{"formula": "half-Heusler MnNiSb", "sg": "F-43m", "xc": "revPBE", "density of electronic states g(E) within roughly 0.2 eV on either side of the Fermi level [states/eV per atom]": 0.288, "average electron speed at the Fermi level [10⁵ m/s]": 7.295, "spin polarization P close to the Fermi level [%]": 74.08, "maximum site-projected spin moment [μB]": 3.744, "measured": "ordered moment = 3.85 μB (for Mn, XMCD sum rules)"}
{"formula": "WMoGe2Si2", "sg": "Amm2", "case": "+3% equibiaxial strain in (001), other strain components zero", "xc": "r2SCAN", "remark": "doubtful", "density of electronic states g(E) within roughly 0.2 eV on either side of the Fermi level [states/eV per atom]": 0.100}